DFT results

- Ca4 O1 P1 Sb1 (I4mm), +1.6% (001) biaxial strain, out-of-plane dimension fixed: DFT (PBEsol) effective mass of electrons 0.26 m₀
- Mo2 Se3 Te1 (Imm2): DFT-LDA effective mass of electrons 0.73 m₀
- brookite TiO2 (Pbca), +1% biaxial strain in the (001) plane, other dimensions held: GFN1-xTB (tight binding) (remark: doubtful) effective mass of electrons 2.90 m₀; vs observed: unstrained TiO2 (anatase, I41/amd): electron mass = 1 m_e (single crystal)
- CdZn3O4 (Amm2): WC effective mass of electrons 0.11 m₀
- rhombohedral barium titanate (R3m), uniaxial [0001] strain of -1.5%: PW91 effective mass of electrons 0.89 m₀; vs observed: unstrained BaTiO3 (P4mm): electron mass = 6.5 m_e
- cesium silver tantalum sulfide Cs2AgTaS4 (Fddd), uniaxial [100] strain of +1.5%: DFT (PBEsol) (remark: doubtful) effective mass of electrons 2.96 m₀
- Ca2PbSnO6 (I4/m): DFT (PBE) effective mass of electrons 0.19 m₀
- Sr2HfSnO6 (I4/m): r²SCAN+rVV10 effective mass of electrons 0.39 m₀
- O6 Si2 Zr1 (C222), in the unit cell of GeSi2O6: DFT (PBE) effective mass of electrons 0.79 m₀
- C6 Si5 Sn1 (P3m1), uniaxial [0001] strain of +0.8%: GFN1-xTB (tight binding) effective mass of electrons 0.77 m₀
- sodium lithium selenide NaLiSe2 (P63/mmc): r2SCAN meta-GGA effective mass of electrons 0.37 m₀
- Bi2BrICl4, sheet, +0.5% biaxial strain in its plane: DFT (PBE) effective mass of electrons 0.69 m₀
- Ge1 O8 Si2 Ti1 (P3m1), at 10 GPa: r2SCAN meta-GGA (remark: doubtful) effective mass of electrons 5.50 m₀
- Ba1 Mg1 N1 Na2 O8 P1 (P3), uniaxial [11-20] strain of +1.2%: rev-vdW-DF2 effective mass of electrons 0.57 m₀
- Al1 As2 Ga2 Sb1 (Cm), ε_biax = -1% in the (001) plane: DFT-LDA effective mass of electrons 0.05 m₀
- defect chalcopyrite CdAl2Te4 (I-4): DFT-LDA effective mass of electrons 0.30 m₀
- As2 Ga3 P1 (P3m1): rSCAN effective mass of electrons 0.08 m₀
- LiNbO3-type ZnGeO3 (R3c): DFT (PBEsol) effective mass of electrons 0.22 m₀
- SrBiCuS3 (Cmcm): BLYP (remark: doubtful) effective mass of electrons 0.36 m₀
- cubic perovskite strontium titanate, uniaxial [110] strain of -2.4%: DFT (PBEsol) effective mass of electrons 0.53 m₀; vs observed: SrTiO3 (Pm-3m): electron mass = 1.5 mₑ (a cyclotron mass, at a low temperature, by quantum oscillations, on electron-doped single crystals)
- BaSrHfZrO6 (Pmmm): DFT (PBE) effective mass of electrons 0.47 m₀
- PbNb2O6 (R3), +0.5% biaxial strain in the (0001) plane: DFT (PBEsol) (remark: doubtful) effective mass of electrons 6.35 m₀
- strontium mercury lead selenide SrHgPbSe3 (P-6): DFT (PBE) effective mass of electrons 0.49 m₀
- wurtzite aluminum nitride (P63mc), uniaxial [0001] strain of -0.5%: PBEsol+D3(BJ) effective mass of electrons 0.31 m₀